Computed values

Sn3Se4Te2 in P-3m1, trigonal, uniaxially strained by -1.6% along [11-20] by r²SCAN+D3(BJ)+SOC -> DOS within ~0.2 eV of E_F 0.167 states/eV per atom
BaTe in Pm-3m, at 3 GPa by DFT (PBEsol) -> volume 34 Å^3/atom [lab value: BaTe (Fm-3m) at ambient pressure: volume 42.62 Å³/atom (diffraction)]